When ZrPd5 (F-43m, no. 216) is calculated with PET-OMat-S (machine-learned potential) (remark: without LO-TO splitting), the highest-frequency Γ mode without LO–TO splitting is 331 cm⁻¹. When GeSi3 (Fmm2) is calculated with DFT (PBE) (remark: without LO-TO splitting), the highest-frequency Γ mode without LO–TO splitting is 491 cm⁻¹. As measured, Si0.75Ge0.25 (diamond-type random alloy, Fd-3m) has a highest zone-centre phonon of 502 cm⁻¹ (film, 300 K, Raman scattering). We ran PET-MAD-S 1.6 (machine-learned potential) on YSc2InN4 (R3m, no. 160) (remark: without LO-TO splitting) and found that its highest-frequency Γ mode without LO–TO splitting is 638 cm⁻¹. When a sheet of SnO is calculated with DFT (PBEsol) (remark: without LO-TO splitting), the highest-frequency Γ mode without LO–TO splitting is 594 cm⁻¹. When AgCu2Al (P-6m2, no. 187) is calculated with PET-OMat-S (machine-learned potential) (remark: without LO-TO splitting), the highest-frequency Γ mode without LO–TO splitting is 326 cm⁻¹. When t-Te is calculated with DFT (PBE) (remark: without LO-TO splitting), the highest-frequency Γ mode without LO–TO splitting is 129 cm⁻¹. As measured, it has a highest zone-centre phonon of 140 cm⁻¹ (trigonal, 300 K, Raman scattering). We ran SCAN on Cd2SeS (P-4m2) (+1.5% biaxial strain in the (001) plane) (remark: doubtful: the result may have an error that comes from the set-up or the analysis; without LO-TO splitting) and found that its highest-frequency Γ mode without LO–TO splitting is 277 cm⁻¹. When ordered In0.75Ga0.25P (Amm2, no. 38) is calculated with DFT (PBE) (remark: without LO-TO splitting), the highest-frequency Γ mode without LO–TO splitting is 328 cm⁻¹.